{"compound": "Al3As2Sb", "space_group": "Imm2", "system": "(100) facet, 6.2 Å film", "method": "PBEsol", "mean distance to the nearest neighbour [Å]": 2.485, "distance between the film's outermost nuclei [Å]": 4.810, "shortest distance between two atoms [Å]": 2.434}
{"compound": "lautite (CuAsS)", "method": "r²SCAN", "lattice constant a [Å]": 11.34, "lattice constant b [Å]": 3.771, "lattice constant c [Å]": 5.410, "measured": "a = 11.356, b = 3.754, c = 5.453 Å (diffraction, on the paper's own axes)"}
{"compound": "Ga2NAs", "space_group": "R3m", "method": "PBE", "remark": "doubtful: it includes the strain energy of another functional's geometry", "formation energy [eV/atom]": -0.06}
{"compound": "ordered Bi2Se0.5S2.5", "space_group": "Pm", "system": "isolated sheet, 3 layers", "method": "PBE+D3(BJ)", "mean distance to the nearest neighbour [Å]": 2.785, "height between the outermost atoms [Å]": 25.25, "mean spacing of the layers [Å]": 9.243}
{"compound": "ordered ZnS0.5Se0.5", "space_group": "P3m1", "system": "(11-20) facet, 7.9 Å film", "method": "PBE+D3(BJ)", "remark": "doubtful: it includes the strain energy of another functional's geometry", "surface energy [J/m2]": 0.52}
{"compound": "TiN", "system": "(001) facet, 10.5 Å film", "method": "r²SCAN", "surface energy [J/m2]": 1.48}
{"compound": "ScAl2InO6", "space_group": "Cm", "method": "HSE06", "calculated band gap [eV]": 4.07}
{"compound": "Rb2Cu2Ti2PN3", "space_group": "Fmm2", "method": "PBEsol", "formation energy [eV/atom]": -0.65}